- PbCaNbSnO6 [F-43m]: SevenNet-0 (machine-learned potential) ΔHf -2.03 eV per atom
- LiAgPbN2 [P-4m2]: PET-OMat-S (machine-learned potential) ΔHf 0.58 eV per atom
- tetragonal CaZn2Ge2 (calcium zinc germanide) [#129]: PET-OMAD-S (machine-learned potential) ΔHf -0.37 eV per atom
- MoPtS4 [P2/m]: r2SCAN (remark: doubtful: it includes the strain energy of another functional's geometry) ΔHf -0.41 eV per atom
- monoclinic AgGaH4O4 [#10]: MACE-MPA-0 (machine-learned potential) (remark: doubtful: it includes the strain energy of another functional's geometry) ΔHf -1.12 eV per atom
- Mg6S4TeSe [R3]: PBEsol ΔHf -1.27 eV per atom
- rhombohedral As3Ga2In3P2 [#160]: rSCAN (remark: doubtful: it includes the strain energy of another functional's geometry) ΔHf -0.39 eV per atom
- Ba2ZrRuO6 [Fm-3m]: RPBE ΔHf -2.37 eV per atom
- tetragonal BaPbTi2O6 (barium lead titanium oxide) [#107]: MACE-MPA-0 (machine-learned potential) ΔHf -2.85 eV per atom
- CsMgCl3 [R-3m]: WC (remark: doubtful: it includes the strain energy of another functional's geometry) ΔHf -2.03 eV per atom
- GaAlN2O8 [C2]: PBE ΔHf -0.75 eV per atom
- In3BP2As2 [R3m]: PBE+D3 (remark: doubtful: it includes the strain energy of another functional's geometry) ΔHf 0.01 eV per atom
- hexagonal YMg2 intermetallic [#191]: revTPSS (remark: doubtful: it includes the strain energy of another functional's geometry) ΔHf -0.08 eV per atom [lab value: YMg2 (P63/mmc): formation enthalpy -36.01 kJ/mol, or -0.1244 eV/atom (calorimetry)]
- Nb2Al3Co3 [P-4m2]: MACE-MPA-0 (machine-learned potential) ΔHf -0.23 eV per atom
- tetragonal TiTaCr2C2 (titanium tantalum chromium carbide) [#99]: r2SCAN (remark: doubtful: it includes the strain energy of another functional's geometry) ΔHf -0.50 eV per atom
- tetragonal ClNNi2 [#115]: PBEsol ΔHf 0.04 eV per atom
- monoclinic CGe2Si4 [#8]: PBEsol (remark: doubtful: it includes the strain energy of another functional's geometry) ΔHf 0.20 eV per atom
- trigonal Mo3S6Se2W [#156]: LDA (remark: doubtful: it includes the strain energy of another functional's geometry) ΔHf -0.97 eV per atom
- monoclinic AlB2Ga3N6 [#8]: MACE-MPA-0 (machine-learned potential) ΔHf -0.63 eV per atom
- tetragonal Sr2InTaO6 (strontium indium tantalum oxide) [#87]: MACE-MPA-0 (machine-learned potential) ΔHf -2.84 eV per atom
- monoclinic SnC (tin carbide) [#8]: PW91 (remark: doubtful: it includes the strain energy of another functional's geometry) ΔHf 0.86 eV per atom
- rhombohedral BiGaO3 (bismuth gallium oxide) [#161]: PBE (remark: doubtful: it includes the strain energy of another functional's geometry) ΔHf -1.43 eV per atom
- LaCr9Si4 [I4/mcm]: PBE ΔHf -0.21 eV per atom
- trigonal Bi4GeTe7 [#164]: PBEsol (remark: doubtful: it includes the strain energy of another functional's geometry) ΔHf -0.19 eV per atom [lab value: formation enthalpy -231.7 kJ/mol, or -0.2001 eV/atom (298 K, EMF)]